Simulation summary

According to DFT (r2SCAN), HfSe2 [Pnma] has a cell volume per atom of 20.8 Å^3/atom.

According to hybrid DFT (HSE06), NbCs3O4 [Imm2, orthorhombic] (biaxially strained by -0.75% in the (001) plane) has a cell volume per atom of 26.7 Å^3/atom.

At the hybrid DFT (HSE06) level, CuCN2 (copper(II) carbodiimide) [P6_3/mmc, hexagonal] shows a cell volume per atom of 10.4 Å^3/atom. In experiments on CuCN2 (Cmcm), the volume is 10.86 Å³/atom (diffraction).

At the DFT (r2SCAN) level, CsSrBi [P4/nmm] (at 2 GPa) shows a cell volume per atom of 45.4 Å^3/atom.

According to PET-OMat-S (machine-learned potential), TiO2 (titania) [P6_222, hexagonal] has a cell volume per atom of 20.2 Å^3/atom. When TiO2 (P42/mnm) is measured, the volume is 10.38 Å³/atom (diffraction).

At the DFT-PBEsol level, Al4Rh3Pt [Im-3m, cubic] shows a cell volume per atom of 13.4 Å^3/atom.

At the GAM level, MAX-phase GaTa2C (biaxially strained by +2% in the (0001) plane) shows a cell volume per atom of 14.4 Å^3/atom.

According to optPBE-vdW, PbAs [C2/m, monoclinic] has a cell volume per atom of 31.9 Å^3/atom.

According to MACE-MPA-0 (machine-learned potential), Fe3Cr5 [Cmmm, orthorhombic] has a cell volume per atom of 11.6 Å^3/atom.

According to DFT (r2SCAN), W3Ta5 [R32, rhombohedral] (uniaxial [0001] strain of +1%) has a cell volume per atom of 17.6 Å^3/atom.

According to hybrid DFT (HSE06), PuMg2 [Fd-3m] has a cell volume per atom of 26.2 Å^3/atom.

At the SevenNet-l3i5 (machine-learned potential) level, CrCa2O4 [I4/mmm, tetragonal] shows a cell volume per atom of 12.2 Å^3/atom.